Q: What does PBE+D4 give for ordered GaAs0.25P0.75 in P-43m, #215?
A: The atomic volume is 20.8 Å^3/atom.

Task: estimate the DFT-r2SCAN result for MnP-type nickel monosilicide (at 20 GPa).
Answer: calculated energy band gap 0.00 eV
When NiSi (Pnma) at ambient pressure is measured, the band gap is 0 eV (a metal, no gap).

Task: estimate the DFT-PBE result for CuLiO6Os2 in R32, #155.
Answer: ΔHf -1.02 eV/atom

Q: What does DFT-PBE give for ZrMoSi4 in P2 (+1.6% uniaxial strain along [001])?
A: The first-shell Zr bond distance (max.) is 3.357 angstrom and the average transverse strain is -0.311 %.

Task: estimate the vdW-DF-C09 result for a sheet of VOCl.
Answer: mean density of states in a window of roughly ±0.2 eV centred on EF 0.826 states/eV per atom, spin polarization near EF 100 % and highest spin magnetic moment among all atomic sites 1.889 Bohr magnetons

Q: What does PBE0@PBE give for GeHf3O8 in C2/m, #12?
A: The calculated energy band gap is 4.95 eV.

Q: What does SCAN give for SnGe in Fmmm (+3.6% shear strain between [100] and [010])?
A: The calculated energy band gap is 0.00 eV.

Q: What does PET-OMat-S (machine-learned potential) give for GeZn2 in Fm-3m, #225?
A: The softest optical mode frequency at q = 0 (negative if unstable) is 110.2 cm⁻¹.